We ran DFT (PBEsol) on ordered AlP0.75As0.25 [P-4m2] and found that its hole conductivity effective mass (directional harmonic mean) is 0.324 m0.
Measurements on CoSi2 (Fm-3m) find a volume of 12.87 Å³/atom (diffraction). We ran GFN1-xTB (tight binding) on CoSi2 [Cmce] and found that its volume per atom is 13.3 Å³ per atom.
We ran Stillinger-Weber (force field) on Zn3SeTe2 [Imm2] and found that its lowest ω_opt(Γ) (< 0 if imaginary) is 76.57 cm^-1.
We ran LAK on Fe2MoB4 [Immm] (uniaxial [001] strain of -0.75%) and found that its calculated bandgap energy is 0.00 eV.
We ran PBE+U on Cr3MgO7 [R-3] and found that its volume per atom is 11.5 Å³ per atom.
We ran DFT (PBEsol) on Hf2N [P4_2/mnm] ((110) biaxial strain, ε = -1.2%) and found that its mean density of states in a window of roughly ±0.2 eV centred on EF is 0.411 states/eV per atom, its energy relative to the unstrained structure is 6.428 meV/atom and its average in-plane stress (tensile positive) is -5.781 GPa.
When PdBaF4 [I4/mcm] is calculated with revPBE, the volume per atom is 18.7 Å³ per atom.
We ran DFT (PBE) on HfZrO4 [P-4m2] (-0.5% biaxial strain in the (110) plane) and found that its strain component in the direction normal to (110) is 0.197 %.
Measurements on In2O3 (Ia-3) find a band gap of 2.7 eV. We ran HSE06 hybrid DFT on In2O3 [C2/m] and found that its calculated bandgap energy is 2.05 eV.
We ran PET-OMat-S (machine-learned potential) on In2SrSi2 [P4mm] and found that its volume per atom is 30.5 Å³ per atom.
When WSnO5 [Pm] ((001) biaxial strain, ε = +0.75%) is calculated with SevenNet-0 (machine-learned potential), the volume per atom is 14.5 Å³ per atom.
We ran DFT (PBE) on PdFe [P6_3/mmc] ((0001) biaxial strain, ε = -2%) and found that its calculated bandgap energy is 0.00 eV.
When Pd5PtMn2 [P4/mmm] ((110) biaxial strain, ε = -0.8%) is calculated with PET-OMat-S (machine-learned potential), the volume per atom is 14.9 Å³ per atom.
When Hf2Ge [I4/mcm] (-2% biaxial strain in the (001) plane) is calculated with RPBE, the mean density of states in a window of roughly ±0.2 eV centred on EF is 0.397 states/eV per atom.
When Janus SnSSe [P3m1] is calculated with DFT-LDA, the electron effective mass is 0.29 m0.
We ran PBE0@PBE on Sn3Ge5Se7Te [Pm] and found that its calculated bandgap energy is 1.64 eV.